{"compound": "Zr4Pt7Ge6", "space_group": "No. 229", "method": "TPSS", "remark": "doubtful: it includes the strain energy of another functional's geometry", "ΔHf [eV atom⁻¹]": -0.76}
{"compound": "Mg2Pb3S3Se2", "space_group": "No. 44", "method": "HSE06", "calculated direct gap Eg,dir [eV]": 1.228}
{"compound": "CsCoCl3 (cesium cobalt trichloride)", "space_group": "No. 194", "method": "r2SCAN", "magnetic moment per atom [Bohr magnetons per atom]": 0.60}
{"compound": "MgPd5AlGa", "space_group": "I4mm", "method": "LDA", "mean density of states in a window of roughly ±0.2 eV centred on EF [states/eV per atom]": 0.352}
{"compound": "V6RuCo", "space_group": "No. 200", "method": "PBEsol", "ΔHf [eV atom⁻¹]": -0.23}
{"compound": "Li3PO4 (trilithium phosphate)", "space_group": "No. 121", "method": "DD-r2SCANH", "calculated band-gap energy [eV]": 10.34, "experimental value": "Li3PO4 (Pnma): optical gap = 8.37 eV (single crystal, 78 K, optical absorption edge at K = 100 cm-1)"}
{"compound": "KCN (potassium cyanide)", "space_group": "No. 9", "system": "at 0.5 GPa", "method": "PET-OMAD-S (machine-learned potential)", "remark": "doubtful: it relaxed to a cell whose proportions differ from the given one's by over 8%", "atomic volume [Å3/atom]": 21.8}
{"compound": "Co3As", "space_group": "No. 223", "method": "MS-PBEl", "atomic volume [Å3/atom]": 11.6}
{"compound": "CaPbTl2Se2Cl2", "space_group": "R3m", "method": "mTASK", "calculated band-gap energy [eV]": 2.68}
{"compound": "P4Se2S3", "space_group": "No. 15", "method": "r2SCAN+D3(BJ)", "remark": "doubtful", "589 nm extinction coefficient": 0.798}
{"compound": "SnPbGe3Si", "space_group": "No. 8", "system": "ordered, space group Cm, 71% unlike pairs", "method": "WC", "mean density of states in a window of roughly ±0.4 eV centred on EF [states/eV per atom]": 0.086}
{"compound": "Hf3Si2", "space_group": "P4/mbm", "method": "optB86b-vdW", "atomic volume [Å3/atom]": 17.9}
{"compound": "rock-salt yttrium monoselenide", "space_group": "No. 225", "system": "at 3 GPa", "method": "r2SCAN", "atomic volume [Å3/atom]": 23.1, "experimental value": "YSe (Fm-3m) at ambient pressure: volume = 23.76 Å³/atom (diffraction)"}
{"compound": "Ca3CdS4", "space_group": "No. 47", "method": "HSE06", "remark": "doubtful", "hole effective mass mh* harmonically averaged over directions [m_e]": 0.736}
{"compound": "Sc4SnSb2Se", "space_group": "I-42m", "method": "SCAN", "calculated band-gap energy [eV]": 0.79}
{"compound": "Al5PSb4", "space_group": "No. 82", "system": "at 4.5 GPa", "method": "SCAN", "remark": "doubtful", "conduction-band effective mass [m_e]": 0.31}
{"compound": "Ga4SiC4", "space_group": "No. 186", "system": "(0001)-plane biaxial strain: +1.5%", "method": "PBEsol", "atomic volume [Å3/atom]": 12.1}
{"compound": "SrVB4", "space_group": "No. 191", "system": "lattice parameters set to SrTiB4 values", "method": "r2SCAN", "mean density of states in a window of roughly ±0.2 eV centred on EF [states/eV per atom]": 0.401}
{"compound": "WIr5", "space_group": "No. 38", "method": "PET-OMat-S (machine-learned potential)", "atomic volume [Å3/atom]": 14.7}
{"compound": "Cd2SnS3", "space_group": "No. 15", "method": "PBEsol", "ΔHf [eV atom⁻¹]": -0.53}
{"compound": "Si3C2Sn", "space_group": "P3m1", "method": "r2SCAN+SOC", "atomic volume [Å3/atom]": 15.3}
{"compound": "Ni2Al3", "space_group": "I4/mmm", "system": "-1.2% uniaxial strain along [100]", "method": "PET-OMat-S (machine-learned potential)", "energy relative to the unstrained structure [meV atom⁻¹]": 0.246, "longitudinal stress in uniaxial tension (+) or compression (−) [GPa]": -0.510}
{"compound": "Ta3AgAu", "space_group": "No. 42", "system": "I4mm ordered phase", "method": "r2SCAN", "cell length a [Å]": 4.766, "lattice parameter b [Å]": 4.768, "c-axis lattice parameter [Å]": 15.42, "crystal density [g/cm^3]": 16.07, "average nearest-neighbour interatomic distance [Å]": 2.827}
{"compound": "W4C3", "space_group": "No. 166", "method": "vdW-DF-cx", "mean density of states in a window of roughly ±0.2 eV centred on EF [states/eV per atom]": 0.480}
{"compound": "PtTaNbTe6", "space_group": "No. 8", "system": "(001)-plane biaxial strain: -1.5%", "method": "HSE12s", "calculated band-gap energy [eV]": 0.00}
{"compound": "ZnHg3S4", "space_group": "R3m", "method": "PET-OMAD-S (machine-learned potential)", "bulk elastic modulus [GPa]": 61}
{"compound": "Sc6Te2S", "space_group": "No. 12", "method": "mBEEF", "remark": "doubtful: it includes the strain energy of another functional's geometry", "ΔHf [eV atom⁻¹]": -1.03}
{"compound": "HfTiNi2Cu2In2", "space_group": "No. 115", "system": "ordered, space group P-4m2, 100% unlike pairs", "method": "r2SCAN", "mean density of states in a window of roughly ±0.4 eV centred on EF [states/eV per atom]": 0.472}
{"compound": "As2OS2", "space_group": "No. 129", "method": "rVV10", "atomic volume [Å3/atom]": 17.8}
{"compound": "PdTe2 (palladium ditelluride)", "space_group": "No. 164", "system": "(10-10)-plane biaxial strain: -3%", "method": "LDA", "remark": "doubtful", "energy relative to the unstrained structure [meV atom⁻¹]": 14.05}
{"compound": "Cr4RhPt", "space_group": "No. 216", "method": "LDA", "mean density of states in a window of roughly ±0.2 eV centred on EF [states/eV per atom]": 0.943}
{"compound": "Pt4NiCuGa2", "space_group": "No. 123", "method": "r2SCAN", "crystal density [g/cm^3]": 15.63, "average nearest-neighbour interatomic distance [Å]": 2.621, "cell length a [Å]": 4.417, "c-axis lattice parameter [Å]": 5.674, "mean bond length between the Pt site and its 14 nearest neighbours [Å]": 2.798}